Computed values

LC-ωPBE run on Bi₂SO₅ [P1, no. 1], at 7.5 GPa finished: calculated direct gap Eg,dir = 9.176 eV
PBEsol run on MgLa₂Te₄ [R3̄m, no. 166] finished: calculated E_gap = 1.25 eV
PBEsol run on UPtSb [P6₃/mmc, no. 194] finished: spin polarization near EF = 32.43 %, GH = 33.78 GPa, polycrystalline Young's modulus (Hill) = 94.12 GPa, elastic stiffness coefficient c11 = 188.0 GPa, elastic stiffness coefficient c12 = 166.0 GPa, elastic stiffness coefficient c13 = 91.21 GPa
v2-sregTM run on AlVSe₄ [P2/m, no. 10] finished: total magnetic moment per atom = 0.07 μ_B/atom
MS1 run on Cu₃Ge [Pm3̄m, no. 221] finished: volume = 12.2 Å^3/atom
HSE06+D3 run on C4H20Cl6Ir2O6 [P-1], +3% uniaxial strain along [100] finished: cell length a = 7.339 Å, b-axis lattice constant = 7.419 Å, unit-cell edge length c = 8.500 Å, density ρ = 2.952 g cm⁻³, average nearest-neighbor distance = 1.286 Å, shortest C nearest-neighbour distance = 1.080 Å; vs expt.: C4H20Cl6Ir2O6 (P-1): a = 7.144, b = 7.488, c = 8.636 Å (single crystal, 100 K, single-crystal X-ray diffraction, on the paper's own axes)
MACE-MPA-0 (machine-learned potential) run on In₂CuMnS₄ [Pmm2, no. 25] finished: relative energy vs. I4̄2m ordering = 2.251 meV/atom
SevenNet-0 (machine-learned potential) run on MgAg₂Zn₆ [C2/m, no. 12] finished: min. optical phonon freq. at Γ (imag. as negative) = 36.81 cm^-1
MACE-MPA-0 (machine-learned potential) run on Sr₂PbH₈ [C2/m, no. 12] finished: E_form = -0.05 eV per atom
TASK run on MnRu₂Li [R3̄m, no. 166], at 12 GPa finished: calculated E_gap = 0.00 eV
MS0 run on CaNi₄O₈ [R3̄m, no. 166] finished: total magnetic moment per atom = 0.15 μ_B/atom
PBEsol run on Sr₂Sc₂O₅ [P4/mmm, no. 123], under biaxial strain of -2.25% in the (100) plane, other dimensions fixed finished: total energy per atom referenced to zero strain = 11.73 meV/atom, average in-plane stress (σxx + σyy)/2 (tensile > 0) = -6.004 GPa
WC run on Ag3BiSe4 [Pc] (remark: doubtful: it includes the strain energy of another functional's geometry) finished: E_form = 0.09 eV per atom
HSE06 run on δ-WN finished: calculated E_gap = 0.00 eV
PET-MAD-S 1.6 (machine-learned potential) run on MgHfYAg [P4mm, no. 99] finished: min. optical phonon freq. at Γ (imag. as negative) = 97.83 cm^-1
MACE-MPA-0 (machine-learned potential) run on Ti₂Rh₂In [P4/mbm, no. 127] finished: bulk elastic modulus = 147 GPa
HSE06 run on Sr₂CoN₂O₈ [C2/m, no. 12], at 2 GPa (remark: doubtful: the step to a band edge, which was taken from another method's bands, may not hold here) finished: calculated E_gap = 3.43 eV
SevenNet-0 (machine-learned potential) run on Zn₃CdSi₄As₆Sb₂ [P1, no. 1] finished: GH = 13.35 GPa, polycrystalline Young's modulus (Hill) = 37.18 GPa, Poisson's ratio (Hill) = 0.392, polycrystalline P-wave velocity = 3.975 km s⁻¹, vt (polycrystal) = 1.674 km s⁻¹, θD^el = 194.7 K
r²SCAN run on CaAuBi [P63/mmc], at 2 GPa finished: volume change = -4.143 %
PBEsol run on TaW₅Mo [Fmm2, no. 42], (001) biaxial strain, ε = -1.5% finished: calculated E_gap = 0.00 eV
r²SCAN run on Nb3CrC3 [R3m], +0.75% biaxial strain in the (0001) plane finished: cell length a = 3.121 Å, unit-cell edge length c = 29.07 Å, density ρ = 7.451 g cm⁻³, average nearest-neighbor distance = 2.145 Å, shortest Nb nearest-neighbour distance = 2.176 Å, longest Nb bond length in the first coordination shell = 2.267 Å
r²SCAN run on LaAgAuGa₂ [P4/nmm, no. 129], at the lattice parameters of LaRhAuGa₂ finished: density of states within about 0.2 eV of the Fermi energy = 0.548 states/eV per atom
r²SCAN run on GaAl4As5 [I-4m2], -1% uniaxial strain along [110] finished: calculated direct gap Eg,dir = 1.794 eV
r²SCAN run on Ni4AgSe8 [F-43m], +2.4% uniaxial strain along [111], other dimensions held finished: average nearest-neighbor distance = 2.415 Å, shortest Ag nearest-neighbour distance = 2.519 Å, longest Ag bond length in the first coordination shell = 2.529 Å